Computed values

r²SCAN+rVV10 run on rhombohedral Ir7As5Te3Se8 in R3 finished: magnetic moment = 0.00 Bohr magnetons per atom
r2SCAN run on rhombohedral Ni3InSnS2 in R-3m finished: mean atomic volume = 16.2 Å³/atom
r2SCAN run on Nb5Ge3 in I4/mcm finished: mean atomic volume = 16.8 Å³/atom
r²SCAN+rVV10 run on orthorhombic CdSiN2(110) slab in Pna21 (remark: may be polar) finished: surface energy γ = 2.16 J/m^2
an estimate of Ce³⁺'s light (r²SCAN+U ΔSCF and a learned potential's force constants, scaled to measurement) run on cubic YOF in F-43m finished: est. Ce(III) 5d-to-4f transition energy in emission = 3.33 eV
r2SCAN run on orthorhombic BaZnOS in Cmcm finished: magnetic moment = 0.00 Bohr magnetons per atom
r²SCAN+rVV10 run on triclinic Ag2MgSn2Cl8 in P-1 finished: rigidity modulus = 9 GPa, modulus of elasticity in tension = 25 GPa
r2SCAN run on triclinic RbAlAs2S5 in P1 finished: mean atomic volume = 26.8 Å³/atom
HSE06+D3 run on TlBi3In7SbS18 in Pm finished: calculated min. direct gap = 2.24 eV, ρ_calc = 5.73 g/cc, energy relative to competing phases = 28 meV/atom
r²SCAN+U run on MgZnMo4O8 in F-43m finished: highest magnetic moment on any atom = 1.74 μ_B, magnetic polarization J = 0.00 T, energy advantage of parallel spin alignment over the best alternative arrangement = -221 meV per magnetic atom
r²SCAN+rVV10 run on triclinic MgAl6TcSi16O40(O2)4 in P1 finished: rigidity modulus = 37 GPa, modulus of elasticity in tension = 92 GPa
r²SCAN+rVV10 run on Se10O19 in Pmc21 finished: magnetic moment = 0.00 Bohr magnetons per atom
r2SCAN run on tetragonal CuInSi2P4 in I-4 finished: high-frequency dielectric constant ε_∞ (r2SCAN) = 11.28
r2SCAN run on trigonal Hg4Zr11N10 in P-3m1 finished: E_f = -1.56 eV per atom
r²SCAN+rVV10 run on Cs2NiTe2S in P-1 finished: bulk modulus B = 22 GPa
r2SCAN run on monoclinic Ti8N9 in C2/m finished: ρ_calc = 5.06 g/cc, atomisation energy per atom = 6.61 eV per atom, DOS(E_F) = 0.28 per eV per atom